formula, space group, case, method, calculated band gap [eV], observed
Hf3ZrN4Se2, "Cm, no. 8", -, evGW0@PBEsol, 1.25, -
Nb, "Im-3m, no. 229", "biaxial ε∥ = -1%, (001) plane", hybrid DFT (HSE06), 0.00, "unstrained Nb (Im-3m): band gap 0 eV (a metal, no gap)"
Sc2InN3, "I4/mmm, no. 139", "biaxial ε∥ = +1.5%, (001) plane", DFT-LDA, 0.42, -
NaLi2Sb, "Fm-3m, no. 225", -, hybrid DFT (HSE06), 1.22, -
SrCaAuSb, "F-43m, no. 216", -, r²SCAN+rVV10, 0.67, -
Li2TlBiO4, "I-42m, no. 121", -, HISS+SOC, 2.30, -
Ga3AlO6, R-3, -, PBE0, 5.57, "Al0.5Ga1.5O3 (alloy, monoclinic beta, C2/m): band gap 5.15 eV (film, XPS energy loss onset)"
Sr5MgS6, "C2/m, no. 12", -, WC, 2.47, -
Zn5SSe3Te, "R3m, no. 160", -, GW (G0W0@r²SCAN), 1.63, -
Co8SiGe, "P4/m, no. 83", -, hybrid DFT (HSE06), 0.00, -
SrZnO2, "Cmcm, no. 63", -, r²SCANh, 3.57, "SrZnO2 (Pnma): band gap 3.95 eV (nanostructure, optical absorption edge)"
AlHfZn4, "P6/mmm, no. 191", -, hybrid DFT (HSE06), 0.00, -
Hg3ZnSe4, "Amm2, no. 38", at 2 GPa, HISS, 0.74, -
AgAlSe2, "P3m1, no. 156", -, MS2, 1.35, "AgAlSe2 (chalcopyrite, I-42d): band gap 2.55 eV"
Mg6ZrTe8, "Fm-3m, no. 225", -, PBE0, 1.48, -
wurtzite BP, -, +3% strain applied along the [11-20] axis, hybrid DFT (HSE06), 1.43, "unstrained BP (zinc blende, F-43m): band gap 2.0 eV"